Calculated properties

SevenNet-0 (machine-learned potential) gives L10 NiFe (space group P4/mmm) (+1% uniaxial strain along [100]) an atomic volume of 11.4 Å³ per atom. When unstrained NiFe (P4/mmm) is measured, the volume is 11.49 Å³/atom (diffraction).
SevenNet-0 (machine-learned potential) predicts that Mg4 O7 Zn3 (space group R-3m) (uniaxial [1-100] strain of +1.5%) has an elastic strain energy of 1.315 meV/atom and an applied uniaxial stress (σ > 0 for tension) of 2.818 GPa.
rev-vdW-DF2 predicts that Pb4SnSe4Te (space group R3m) (-1.5% biaxial strain in the (0001) plane) has an atomic volume of 29.5 Å³ per atom.
PBEsol predicts that InAl2N3 (space group Cc) (-1.5% biaxial strain in the (010) plane) has a longest N bond length in the first coordination shell of 2.159 Å and a lattice strain perpendicular to the (010) planes of 1.098 %.
rev-vdW-DF2 predicts that Pd1 Sn2 (space group I4/mmm) (keeping the Bi2Pd lattice) has a mean nearest-neighbor separation of 2.928 Å and a mean distance d_avg of the 4 nearest atoms from the Sn site of 2.928 Å.
r²SCAN gives ordered Sc0.5Al0.5N (space group P-6m2) a calculated Eg of 2.23 eV.
PBE gives ordered In0.25Ga0.75P (space group Amm2) (keeping the InGa3As4 lattice) a lowest q = 0 optical phonon frequency ν_opt (minus sign if imaginary) of 67.87 1/cm.
PBEsol gives Ba1 Mn1 O5 Y2 (space group Immm) (uniaxial [100] strain of +0.8%) a density of states within about 0.2 eV of the Fermi energy of 0.213 states/eV per atom, a spin polarization P close to the Fermi level of -44.22 % and a largest atomic spin magnetic moment of 3.727 μ_B.
SevenNet-0 (machine-learned potential) predicts that rutile HfO2 (space group P42/mnm) has a formation energy from the elements of -3.57 eV/atom. When HfO2 (phase not stated) is measured, the formation enthalpy is -271 kcal/mol (298 K).
MACE-MPA-0 (machine-learned potential) gives Ag2 Cu1 O3 (space group C2/c) a formation energy from the elements of -0.39 eV/atom.
LDA gives SbVSe4 (space group P-6m2) a magnetic moment per atom of 0.12 μB/atom.
r²SCAN gives Ruddlesden–Popper Ca3Mn2O7 (space group Cmc21) (uniaxial [001] strain of +3%) a length of lattice vector a of 19.24 Å, a unit-cell parameter b of 5.201 Å, a unit-cell parameter c of 5.411 Å, a calculated density of 4.196 g/cc, a mean nearest-neighbor separation of 2.002 Å and a smallest first-neighbour distance of manganese of 1.885 Å. In the lab, Ca3Mn2O7 (Ruddlesden-Popper n=2, polar orthorhombic A2_1am, Cmc21) shows a = 5.242, b = 5.24, c = 19.354 Å (ceramic, 207 K, A2_1am setting, powder XRD, on the paper's own axes).
revTPSS predicts that N1 W2 (space group I41/amd) has a density of states within about 0.2 eV of the Fermi energy of 0.570 states/eV per atom.
PBEsol gives Bi1 Nb1 O6 Sr2 (space group I4/m) (under 5 GPa pressure) a calculated Eg of 2.02 eV.
PBE gives Cu1 Sc1 Se4 Zn2 (space group I-42m) (-2% (001) biaxial strain) a length of lattice vector a of 5.607 Å, a unit-cell parameter c of 12.09 Å, a calculated density of 4.850 g/cc, a mean nearest-neighbor separation of 2.469 Å, a smallest first-neighbour distance of zinc of 2.475 Å and a longest Zn bond length in the first coordination shell of 2.475 Å.
PBE predicts that cassiterite (SnO2) (+2.4% (110) biaxial strain) (remark: without LO-TO splitting) has an ω_max(Γ) of 674 1/cm. Experimentally, unstrained SnO2 (rutile, P42/mnm) has a highest zone-centre phonon of 782 cm⁻¹ (single crystal, B2g).
PBEsol gives a sheet of BiTeCl (-1.6% uniaxial strain along a shortest lattice vector) (remark: doubtful) an IP of 5.76 eV.
PET-OMat-S (machine-learned potential) predicts that Cu1 Mo1 (space group P4/nmm) (remark: without LO-TO splitting) has an ω_max(Γ) of 284 1/cm.
HSE03 gives As1 Bi1 Sb6 Se12 (space group Pm) (remark: doubtful: the gap is so narrow that the bands may be crossed or inverted) a calculated lowest direct bandgap of 0.086 eV.
PBEsol predicts that Te8 W1 Zr1 (space group P422) (+1% (110) biaxial strain) has a length of lattice vector a of 6.496 Å, a unit-cell parameter c of 6.950 Å, a calculated density of 7.338 g/cc, a mean nearest-neighbor separation of 2.844 Å, a smallest first-neighbour distance of zirconium of 2.951 Å and a longest Zr bond length in the first coordination shell of 2.954 Å.
MACE-MPA-0 (machine-learned potential) predicts that Ba2 Nb1 O6 Ti1 (space group P4/mmm) (remark: without LO-TO splitting) has an ω_max(Γ) of 463 1/cm.
PBEsol predicts that Pb2ZrNbO6 (space group P4/mmm) (+2.4% uniaxial strain along [100]) has a unit-cell parameter c of 4.084 Å, a calculated density of 8.384 g/cc, a mean nearest-neighbor separation of 2.182 Å, a smallest first-neighbour distance of lead of 2.842 Å, a longest Pb bond length in the first coordination shell of 2.962 Å and an average strain perpendicular to the loading direction of -0.989 %.
PBEsol predicts that Al1 Ga1 P2 Se8 (space group C2) has a bulk elastic modulus of 22 GPa.
LDA gives Hg3 Mg1 S2 Se2 (space group Amm2) a formation energy from the elements of -0.60 eV/atom.
PBEsol predicts that CaZnO2 (space group P3m1) has a relative energy E_rel (reference: I41/amd structure) of 91.25 meV/atom.
WC predicts that gamma-Fe2SiO4 (space group Fd-3m) (on the lattice of Pd2SiO4) has a magnetic moment per atom of 1.14 μB/atom.
PBE predicts that Ba2Mn3As2O2 (space group I4/mmm) (remark: not the ground state; doubtful: it includes the strain energy of another functional's geometry) has a formation energy from the elements of -1.23 eV/atom.
PW91 predicts that AuCu3-type YIn3 (space group Pm-3m) (remark: doubtful) has an average Fermi velocity of 6.701 10⁵ m/s.
r²SCAN predicts that Bi1 Na3 (space group Fm-3m) (under 2 GPa pressure) has a calculated Eg of 0.54 eV. Experiment gives Bi1 Na3 (P63/mmc) a band gap of 0.36 eV (film, 1 layer, 5 K, scanning tunnelling spectroscopy).
PBEsol predicts that rock-salt SnP (space group Fm-3m) has a density of states within about 0.2 eV of the Fermi energy of 0.311 states/eV per atom and an average Fermi velocity of 14.27 10⁵ m/s.
PBEsol gives Al1 Cr4 Cu1 S8 (space group F-43m) (remark: doubtful: it includes the strain energy of another functional's geometry) a formation energy from the elements of -0.75 eV/atom.
PBEsol predicts that RuNiAg2 (space group P4/mmm) has a magnetic moment per atom of 0.00 μB/atom.